Simulation summary

When tetragonal Mg2Y3Sc [P4/mmm] (+3% uniaxial strain along [100]) is calculated with HSE06, the volume is 28.7 Å³/atom. We ran MACE-MPA-0 (machine-learned potential) on rhombohedral RbIrS2 [R-3m] and found that its volume is 25.5 Å³/atom. We ran PET-OMat-S (machine-learned potential) on trigonal TaSiGe [P3212] and found that its volume is 15.6 Å³/atom. When orthorhombic CaLaPtCu [Amm2] is calculated with r2SCAN, the volume is 24.3 Å³/atom. We ran r2SCAN+D3(BJ) on monoclinic ZrSe2I2 [C2/m] (+2% biaxial strain in the (001) plane) and found that its volume is 33.7 Å³/atom. We ran PET-OMAD-S (machine-learned potential) on rhombohedral Lu2YAlO6 [R-3] and found that its volume is 12.4 Å³/atom. Measurements on unstrained BaCO3 (Pnma) find a volume of 15.19 Å³/atom (diffraction). We ran r2SCAN on rhombohedral BaCO3 [R3m] (-0.5% biaxial strain in the (0001) plane) and found that its volume is 14.9 Å³/atom. When SrMoF6 [C2/m] is calculated with r2SCAN (remark: doubtful: it relaxed to a cell whose proportions differ from the given one's by over 8%), the volume is 14.1 Å³/atom. We ran SevenNet-0+D3(BJ) (machine-learned potential) on SrTiF5 [C2/c] and found that its volume is 16.6 Å³/atom. When CaO (Fm-3m) at ambient pressure is measured, the volume is 13.94 Å³/atom (298 K, diffraction). When CaO (at 8 GPa) is calculated with AFQMC, the volume is 13.1 Å³/atom. When cubic TaRu2In [Fm-3m] is calculated with LDA, the volume is 15.2 Å³/atom. We ran PET-OMAD-S+D3(BJ) (machine-learned potential) on In2AlP2As [I-4m2] (-0.8% biaxial strain in the (001) plane) and found that its volume is 23.6 Å³/atom. When hexagonal BaPtSn [P-6m2] is calculated with HSEsol, the volume is 28.7 Å³/atom. We ran HSE06 on rhombohedral CuAlTe2 [R3m] (+1.5% uniaxial strain along [1-100]) and found that its volume is 28.0 Å³/atom. Experimentally, unstrained Cu2ZnGeSe4 (I-42m) has a volume of 21.73 Å³/atom (diffraction). When stannite Cu2ZnGeSe4 [I-42m] (-2.4% uniaxial strain along [100]) is calculated with HSE06, the volume is 22.0 Å³/atom. When rhombohedral Zr2Hf3Ir [R-3m] is calculated with HSE06, the volume is 21.3 Å³/atom.